Calculated properties

CsRbF2 (space group P4/mmm) by DFT-PBEsol -> elastic stiffness c33 86.00 GPa, elastic stiffness c44 4.77 GPa, Poisson's ratio (Voigt–Reuss–Hill average) 0.328
ScN (space group P6$_{3}$mc, #186), using the InN cell parameters by DFT-PBE -> elastic stiffness c33 112.4 GPa, elastic stiffness c44 57.07 GPa, Poisson's ratio (Voigt–Reuss–Hill average) 0.244, longitudinal wave speed c$_{L}$ in a polycrystal 7.121 km s⁻¹, polycrystalline transverse sound velocity 4.141 km s⁻¹, elastic Debye temperature θ$_{D}$ 537.5 K; vs lab value: unstrained ScN (Fm-3m): Debye temperature = 721 K
WSSe (space group P$\bar{3}$m1, #164) by GFN1-xTB (tight binding) -> elastic stiffness c33 80.53 GPa, elastic stiffness c44 14.54 GPa, Poisson's ratio (Voigt–Reuss–Hill average) 0.232
GeIn$_{2}$STe$_{3}$ (space group R3m, #160) by DFT (LDA) -> elastic stiffness c33 49.33 GPa, elastic stiffness c44 19.10 GPa, Poisson's ratio (Voigt–Reuss–Hill average) 0.284
Ga3AlSb2As2 (space group P-4m2) by DFT-PBEsol -> elastic stiffness c33 92.10 GPa, elastic stiffness c44 42.58 GPa, hole effective mass (harmonic mean over directions) 0.061 m0
2H-ZnS by DFT-PBE -> elastic stiffness c33 133.3 GPa, elastic stiffness c44 27.49 GPa, Poisson's ratio (Voigt–Reuss–Hill average) 0.297, longitudinal wave speed c$_{L}$ in a polycrystal 5.292 km s⁻¹, polycrystalline transverse sound velocity 2.846 km s⁻¹, elastic Debye temperature θ$_{D}$ 347.2 K; vs lab value: C33 = 140 GPa (single crystal, ultrasonic), C44 = 28.6 GPa, Poisson's ratio = 0.31 (single crystal); ZnS (F-43m): transverse speed of sound = 2.78 km/s (from the shear modulus and density); ZnS (phase not stated): Debye temperature = 315 K; ZnS (sphalerite, F-43m): longitudinal speed of sound = 5.31 km/s (mean value for mineral)
LaAg$_{3}$Si$_{2}$ (space group P6/mmm, #191) by DFT-PBE -> elastic stiffness c33 149.2 GPa, elastic stiffness c44 33.52 GPa
alpha-GeTe (space group R3m, #160) by DFT-PBE -> elastic stiffness c33 35.35 GPa, elastic stiffness c44 25.14 GPa, Poisson's ratio (Voigt–Reuss–Hill average) 0.204, longitudinal wave speed c$_{L}$ in a polycrystal 3.281 km s⁻¹, polycrystalline transverse sound velocity 2.000 km s⁻¹, elastic Debye temperature θ$_{D}$ 216.2 K; vs lab value: Poisson's ratio = 0.25 (rhombohedral, ceramic, 300 K, derived from ultrasonic sound velocities), longitudinal speed of sound = 2.98 km/s (polycrystal, 300 K, resonant ultrasound), transverse speed of sound = 1.8 km/s (polycrystal, resonant ultrasound spectroscopy), Debye temperature = 215.3 K (rhombohedral, ceramic, 300 K, from elastic constants, derived from ultrasonic sound velocities)